First-principles data

[GW (G₀W₀@PBE)] CaMg2Sb2 (#164), ε_[1-100] = -1.2%, uniaxial: calculated energy band gap = 1.51 eV
[rev-vdW-DF2] h-BN (P63/mmc), -2.4% uniaxial strain along [0001]: strain energy E_s = 0.855 meV/atom, uniaxial stress σ (positive in tension) = -1.002 GPa
[GGA-PBEsol] Fe2Sn (#65): E_f = 0.28 eV/atom
[PBE+D3] SrPbAsI (Pmm2): wavenumber of the lowest-lying optical phonon at the Brillouin zone centre (negative if imaginary) = -27.49 1/cm
[GGA-PBE] Pd4Sn2Si3 (#38): E_f = -0.22 eV/atom
[GGA-PBE] MgZn5O6 (#156): lattice constant a = 3.285 Å, c-axis lattice parameter = 15.80 Å, D_calc = 5.029 g cm⁻³, average distance from each atom to its closest neighbor = 1.997 Å
[LDA] Pb2HgSn2Te5 (#99), at a pressure of 1 GPa (remark: doubtful): DOS within ~0.2 eV of E_F = 0.317 states/eV per atom
[GGA-PBE] Fe (Fm-3m) (remark: doubtful): maximum spin magnetic moment on a single atom = 1.002 Bohr magnetons [observed: Fe (γ (fcc), Fm-3m): ordered moment 0.7 μB (for Fe, approximate, metastable γ-Fe at low temperature)]
[PBE+U] Gd3GeSi (#65): maximum spin magnetic moment on a single atom = 7.170 Bohr magnetons
[MACE-MPA-0 (machine-learned potential)] B20 manganese silicide, -2.4% (001) biaxial strain: average volume per atom = 11.3 Å^3/atom [observed: unstrained MnSi (P213): volume 11.82 Å³/atom (diffraction)]
[GGA-PBEsol] BaSrZr2O6 (#38), cell parameters taken from BaSrTi2O6: average distance from each atom to its closest neighbor = 2.087 Å, average distance from the Zr site to its 6 nearest neighbors = 2.001 Å
[HSE06@PBE] monoclinic potassium hexachlorostannate(IV): calculated energy band gap = 4.22 eV